DFT results

Crystal, Space group, System, Method, Remark, Result, experiment
antiperovskite Mn3ZnC, No. 221, alternating spin-up and spin-down (111) planes, PW91, doubtful: it includes the strain energy of another functional's geometry, energy difference ΔE with respect to the ferromagnetically initialised state 47.82 meV per Mn atom, -
ordered Cd0.5Mg0.5S0.5Te0.5, No. 160, -, TPSS, -, reciprocal of the direction-averaged inverse hole effective mass 0.288 mₑ, -
Ge2Ga2Se5, No. 164, -, rev-vdW-DF2, -, theoretical density 5.645 g/cc; average nearest-neighbor distance 2.652 Å; lattice parameter a 3.837 Å; cell parameter along the c axis 15.68 Å; mean distance between the Se site and its first-shell neighbors 2.728 Å, -
In2GaP3, No. 119, keeping the In2GaAs3 lattice, PET-OMat-S+D3(BJ) (machine-learned potential), -, VRH Poisson's ratio 0.153; isotropic aggregate V_P 4.452 km s⁻¹; transverse sound velocity v_t of the polycrystalline aggregate 2.850 km s⁻¹; Debye temperature from elastic wave velocities 312.1 K, -
KYAg10, No. 191, uniaxial strain ε = -0.8% along [1-100], GGA-PBEsol, -, strain averaged over the two transverse directions 0.275 %, -
RhPtAl2, P4/mmm, -, SevenNet-l3i5 (machine-learned potential), -, lowest optical-branch frequency at the BZ center (negative for an imaginary mode) 64.75 1/cm, -
ScInN2, R-3m, +2% biaxial strain in the (10-10) plane, GGA-PBE, -, strain perpendicular to the (10-10) plane -1.146 %, -
ordered Cd0.5Mg0.5Se, No. 156, -, PET-OMat-S (machine-learned potential), -, cell volume per atom 28.4 Å3/atom, -
CoTe, P63/mmc, -, LDA, doubtful: it includes the strain energy of another functional's geometry, formation enthalpy -0.15 eV atom⁻¹, formation enthalpy -38 kJ/mol (298 K)
Ta2O5, No. 12, -, r²SCAN, doubtful: it includes the strain energy of another functional's geometry, formation enthalpy -3.10 eV atom⁻¹, "Ta2O5 (phase not stated): formation enthalpy -2099.6 kJ/mol, or -3.1087 eV/atom"
As2Se5, No. 43, -, rev-vdW-DF2, doubtful: it relaxed to a cell whose proportions differ from the given one's by over 8%, computed VBM–CBM gap 1.12 eV, -
In6SbBi5, No. 25, -, GGA-PBE, -, largest In–ligand distance in the first coordination shell 3.954 Å, -
B3Sb2As, No. 44, -, GGA-PBEsol, -, computed VBM–CBM gap 0.61 eV, -
Bi2RuAlO6, No. 148, -, HSE, -, magnetization M 0.10 μ_B/atom, -
RuNi2Ga, Fm-3m, -, GGA-PBE, -, computed VBM–CBM gap 0.00 eV, -
graphite (C), No. 194, under biaxial strain of -0.8% in the (0001) plane, LDA, -, cell volume per atom 8.4 Å3/atom, unstrained C (P63/mmc): volume 8.82 Å³/atom (diffraction)
Mg2PCl, P-6m2, -, SCAN, -, computed VBM–CBM gap 1.68 eV, -
δ-WN, -, -, revPBE, -, average DOS within approximately ±0.2 eV of the Fermi level 0.509 states/eV per atom; average v_F 7.129 10⁵ m/s, -
InAl2N3, No. 71, -, HSE, -, "computed direct gap E_g,dir 3.875 eV", -
MgFe2O4, No. 141, under biaxial strain of +0.8% in the (100) plane, SevenNet-0 (machine-learned potential), -, cell volume per atom 11.3 Å3/atom, unstrained MgFe2O4 (P4122): volume 9.98 Å³/atom (diffraction)
La2AuCuSe4, No. 28, under biaxial strain of -1.2% in the (001) plane, MACE-MPA-0 (machine-learned potential), -, energy difference ΔE with respect to the unstrained lattice 1.625 meV atom⁻¹; avg. in-plane stress (+ = tension) -0.868 GPa, -
hexagonal GaN, -, under biaxial strain of +1.5% in the (0001) plane, GFN1-xTB (tight binding), -, cell volume per atom 13.3 Å3/atom, unstrained GaN (P63mc): volume 11.52 Å³/atom (diffraction)
fcc Ag, -, -, r²SCAN, -, average DOS within approximately ±0.2 eV of the Fermi level 0.258 states/eV per atom; average v_F 14.71 10⁵ m/s; Hill shear modulus 29.98 GPa; Young's modulus E in the Hill approximation 82.09 GPa; single-crystal elastic constant C11 125.6 GPa; single-crystal elastic constant C12 93.89 GPa, "shear modulus 28 GPa (approximate), Young's modulus 83 GPa (bulk reference value), C11 120 GPa (fcc, single crystal, 298 K), C12 93.7 GPa (single crystal, 300 K, adiabatic)"
RuCuAg, No. 107, under biaxial strain of +1% in the (110) plane, PET-OMat-S (machine-learned potential), -, cell volume per atom 14.5 Å3/atom, -
Ba3TaTi2O9, No. 123, uniaxial strain ε = -4.5% along [100], revPBE, doubtful, average DOS within approximately ±0.4 eV of the Fermi level 0.192 states/eV per atom, -
Zr2PbO3, No. 187, at a pressure of 9 GPa, GGA-PBEsol, -, average DOS within approximately ±0.2 eV of the Fermi level 0.456 states/eV per atom, -
ordered In0.5Ga0.5N, No. 156, uniaxial strain ε = -3% along [1-100], GFN1-xTB (tight binding), -, lowest optical-branch frequency at the BZ center (negative for an imaginary mode) 78.40 1/cm, -
CaBaSn2O6, P4/mmm, on the lattice of CaBaTi2O6, r²SCAN, -, electron effective mass m* 0.27 mₑ, -
HfGeSi4N8, No. 160, -, LDA, -, "computed direct gap E_g,dir 1.458 eV", -
ordered MoSe0.5S1.5, -, "2D sheet, biaxially strained in plane by +1.6%", GGA-PBE, -, conduction band minimum below the vacuum level 4.37 eV, -
RbAu3Se2, No. 164, under biaxial strain of +2.4% in the (0001) plane, GLLB-SC, -, electron effective mass m* 0.37 mₑ, -
ordered AlSb0.75As0.25, No. 215, -, revPBE+D3(BJ), -, reciprocal of the direction-averaged inverse hole effective mass 0.183 mₑ, -